Computed values

Calculations on calcite-type GaBO₃ (+3% (101̄0) biaxial strain) with r2SCAN meta-GGA yield a volume per atom of 8.9 Å^3/atom. Experiment gives unstrained GaBO3 (R-3c) a volume of 8.53 Å³/atom (100 K, diffraction).
Calculations on aluminum telluride (Al₂Te₃) [No. 167] with GGA-PBEsol yield a volume per atom of 26.4 Å^3/atom.